Benchmark for KErS2 (R-3m)

Volume. Measurements give 25.17 Å³/atom (296 K, diffraction). Calculations give 25.26 Å³/atom with DFT (r2SCAN) and 24.85 Å³/atom with r2SCAN+rVV10.

Lattice constant a. Measurements give 3.994 Å (single crystal, single-crystal X-ray diffraction) and 3.993 Å (α-NaFeO2 type, X-ray diffraction). Calculations give 3.995 Å with DFT-PBEsol.

Lattice constant c. In the lab it is 21.866 Å (single crystal, single-crystal X-ray diffraction) and 21.77 Å (α-NaFeO2 type, X-ray diffraction). Calculations give 21.51 Å with DFT-PBEsol.